Simulation summary

Ta4AlC3 MAX phase by DFT (PBE) => volume per atom 12.9 Å³ per atom; vs lab value: volume = 12.64 Å³/atom (293 K, diffraction)
trigonal Hf1 I2 Sr1 in No. 164 by SevenNet-l3i5 (machine-learned potential) => volume per atom 29.5 Å³ per atom
tetragonal Al4 Ba1 in No. 139, +3% biaxial strain in the (001) plane by PET-MAD-S 1.6 (machine-learned potential) => volume per atom 24.5 Å³ per atom
rutile titanium(IV) oxide by WC => volume per atom 10.3 Å³ per atom; vs lab value: volume = 10.41 Å³/atom (diffraction)
ScNiAs in F-43m by DFT (PBEsol) => volume per atom 15.9 Å³ per atom
orthorhombic Fe1 Sn2 Ti5 in No. 38, at 15 GPa by MACE-MPA-0 (machine-learned potential) => volume per atom 15.6 Å³ per atom
monoclinic Co2 Pt1 Si4 Ti1 in No. 6, at 10 GPa by PET-OMat-S (machine-learned potential) => volume per atom 13.0 Å³ per atom
CdHgSeTe in Pmm2 by DFT (r2SCAN) => volume per atom 32.3 Å³ per atom
cubic indium mononitride (InN) in No. 216, +3% biaxial strain in the (111) plane by DFT (r2SCAN) => volume per atom 16.3 Å³ per atom; vs lab value: unstrained InN (P63mc): volume = 15.39 Å³/atom (diffraction)
Al6PAs3Sb2 in Cm, at 8 GPa by PET-OMAD-S (machine-learned potential) => volume per atom 22.0 Å³ per atom
tetragonal ordered W0.5Mo0.5O3 in No. 103, -0.5% biaxial strain in the (100) plane by DFT (PBE) => volume per atom 13.8 Å³ per atom
orthorhombic Al2 Cl8 K1 Rb1 in No. 65 by rVV10 => volume per atom 26.3 Å³ per atom
rock-salt ScSb in Fm-3m by DFT-LDA => volume per atom 23.7 Å³ per atom; vs lab value: volume = 25.05 Å³/atom (diffraction)
rhombohedral Cu1 Mn2 Ni1 in No. 160 by MACE-MPA-0 (machine-learned potential) => volume per atom 11.4 Å³ per atom
cubic BST 50/50 (BaSrTi2O6) in No. 225 by DFT (PBE) => volume per atom 12.7 Å³ per atom
rhombohedral Al2 Ca1 Hf1 O6 in No. 155, at 9 GPa by DFT (PBEsol) => volume per atom 9.4 Å³ per atom
hexagonal P2 S3 Zr3 in No. 189, -1.5% uniaxial strain along [0001] by PET-OMAD-S (machine-learned potential) => volume per atom 18.9 Å³ per atom
rhombohedral Br1 P1 Zn2 in No. 160 by PBE+D3(BJ) => volume per atom 23.3 Å³ per atom
RbLiTa2O6 in Fm-3m, at 2.5 GPa by DFT (PBEsol) => volume per atom 12.5 Å³ per atom
monoclinic Ge4 Ni2 Pd1 Ru1 in No. 6, +2.25% biaxial strain in the (100) plane by MACE-MPA-0 (machine-learned potential) => volume per atom 15.2 Å³ per atom
HfTiNbN3 in I4mm by MACE-MPA-0 (machine-learned potential) => volume per atom 10.9 Å³ per atom
monoclinic Al5 As6 Ga2 In1 Sb2 in No. 6, +1% uniaxial strain along [010] by MACE-MPA-0 (machine-learned potential) => volume per atom 25.7 Å³ per atom
monoclinic Mg1 S3 Zn2 in No. 9 by MACE-MPA-0 (machine-learned potential) => volume per atom 21.2 Å³ per atom
monoclinic Ge1 N4 Si2 in No. 6 by PET-MAD-S 1.6 (machine-learned potential) => volume per atom 11.0 Å³ per atom